compound	space group	system	functional	remark	result	experiment
VMoO5 (vanadium molybdenum oxide)	P4/n, No. 85	F_{O} (1-fold site), 10% F	optB88-vdW	doubtful	computed maximum gap around the Fermi energy 1.384 eV	undoped VMoO5 (P4/n): optical gap = 0.9 eV (direct allowed extrapolation, lower of two edges, photoacoustic spectroscopy)
Cd4Sn5GeO16	P-1, No. 2	neutral Ge_{i}, 26-atom cell	DFT-HSE06	-	computed maximum gap around the Fermi energy 1.544 eV; computed electronic gap between occupied and empty levels 1.544 eV	-
hexagonal BiPO4	P3121	-	rev-vdW-DF2	-	computed maximum gap around the Fermi energy 4.385 eV; computed electronic gap between occupied and empty levels 4.385 eV	BiPO4 (P21/c): optical gap = 3.8 eV (from a Tauc plot for an indirect gap, at an unstated temperature, by diffuse reflectance, on a powder)
Ba6Ni2SiO7	P1, No. 1	far pair	DFT-HSE06	-	computed maximum gap around the Fermi energy 1.436 eV; computed electronic gap between occupied and empty levels 1.436 eV; total magnetization of the cell 6 μB; largest single-site spin moment (m_max) 1.532 μB; E(pair) − E(isolated defects) -4.766 eV	-
In4Ga4Se7Te	P1, No. 1	Zn_{In} (site 1 of 4), 1 in 8	r²SCAN+D3(BJ)	-	computed maximum gap around the Fermi energy 0.655 eV; computed electronic gap between occupied and empty levels 0.000 eV	-
Nb4Pt5Sn5	P1	Ni substituting for Pt (7-fold site), 1 in 10	DFT-HSE06	-	computed maximum gap around the Fermi energy 1.235 eV; computed electronic gap between occupied and empty levels 1.235 eV	-
SrMnTeO6	P312	neutral H interstitial, 27-atom cell	r²SCAN+rVV10	-	computed maximum gap around the Fermi energy 1.791 eV; computed electronic gap between occupied and empty levels 0.420 eV	-
In2AlP3 (indium aluminum phosphide)	P3m1, No. 156	Cd_{In} (site 3 of 4), 1 in 16	DFT-HSE06	-	computed maximum gap around the Fermi energy 1.769 eV; computed electronic gap between occupied and empty levels 0.000 eV	-